First-principles data

DFT-HSE06 run on YCu3Se3 (space group R-3) finished: computed band gap = 1.9 eV [experiment: YCu3Se3 (trigonal, P-3): band gap 0.88 eV (thermal gap from conductivity)]
DFT-r2SCAN run on GaAlSb₂ (space group R3m) finished: computed band gap = 0.6 eV
DFT-PBEsol run on CdFeSTe (space group Pmmm) finished: computed band gap = 0.0 eV
PBE0@PBE run on WSSe (space group P-3m1) finished: computed band gap = 1.8 eV [experiment: WSSe (P3m1): optical gap 1.89 eV (film, 1 layer, 4 K, reflectance contrast and photoluminescence)]
WC run on GeSi₄C₅ (space group I-4m2), uniaxial [110] strain of -1.2% finished: computed band gap = 1.1 eV
PBEsol+D3(BJ)-ATM run on LiOH (space group P4/nmm), uniaxial [110] strain of -0.8% finished: computed band gap = 4.3 eV
GLLB-SC run on Rb₂AgSbCl₆ (space group Fm-3m), lattice parameters set to Cs₂AgSbCl₆ values finished: computed band gap = 2.3 eV
DFT-r2SCAN run on Co3Ni2Si10 (space group C2/m), -1% uniaxial strain along [001] finished: computed band gap = 0.0 eV
HSE06@PBE run on GeSiO₄ (space group Fmmm), lattice parameters set to SnSiO₄ values finished: computed band gap = 3.2 eV
PBE0 run on Li₂ZnTiH₈ (space group P-1), at 15 GPa (remark: doubtful: the run may have ended in a false, metastable or unconverged electronic or spin state) finished: computed band gap = 0.0 eV
HSEsol run on SnZnO₂ (space group P3m1) finished: computed band gap = 0.7 eV
HSE06@PBE run on InAl₃O₆ (space group R-3) finished: computed band gap = 5.2 eV
DFT-PBE run on SnHfNb₂S₈ (space group P3m1) finished: computed band gap = 0.0 eV
HSE06@PBE run on ZnSiF6 (space group P4/mmm) finished: computed band gap = 2.9 eV
DFT-PBE run on Pb₂TiSnO₆ (space group Amm2), applied [001]–[010] shear of +2.25% finished: computed band gap = 2.1 eV
LAK run on A15 Cr₃Ge finished: computed band gap = 0.0 eV [experiment: band gap 0 eV (A15, a metal, no gap)]
RPBE run on α-TeO₂ finished: computed band gap = 2.7 eV [experiment: optical gap 3.75 eV (α)]
DFT-r2SCAN run on HfTiSi2O8 (space group I-4m2) finished: computed band gap = 2.9 eV
PBE0@PBE run on BaSnZr₂O₆ (space group Pmm2) finished: computed band gap = 4.8 eV
r2SCAN+rVV10 run on BP (space group F-43m), lattice parameters set to BAs values finished: computed band gap = 1.6 eV [experiment: unstrained BP (zinc blende, F-43m): band gap 2.0 eV]
HSE06@PBE run on monoclinic HfO₂ (space group P2₁/c) finished: computed band gap = 5.8 eV [experiment: band gap 5.9 eV]
DFT-HSE06 run on cubic perovskite CsSrF₃ finished: computed band gap = 8.5 eV
DFT-PBEsol run on HfZr₃N₄ (space group P-3m1), P-3m1 site ordering, fraction of unlike pairs = 25% finished: computed band gap = 0.0 eV
DFT-PBE run on HgHF (space group F-43m) finished: computed band gap = 0.8 eV
GW (G₀W₀@PBE) run on rhombohedral MoS₂, (0001) biaxial strain, ε∥ = -3%, ε⊥ = 0 finished: computed band gap = 1.2 eV
WC run on AlSbO4 (space group P3121), at 1.5 GPa finished: computed band gap = 2.6 eV
DFT (LDA) run on NbTaC₂ (space group P4/mmm) finished: computed band gap = 0.0 eV
HSE03 run on YInSc₂Al₂N₆ (space group C2), uniaxial [010] strain of +1.6% finished: computed band gap = 2.5 eV
GLLB-SC run on Cd₂SeTe (space group R3m), under biaxial strain of +2.4% in the (0001) plane finished: computed band gap = 0.8 eV
DFT-PBE run on Co₃PtNi₃ (space group R3m) finished: computed band gap = 0.0 eV
HSE06@PBE run on YAlO₃ (space group R-3c), under biaxial strain of +0.5% in the (0001) plane finished: computed band gap = 7.0 eV
DFT-r2SCAN run on Ge₂InSb₃Te₄Se₄ (space group Cm) finished: computed band gap = 0.0 eV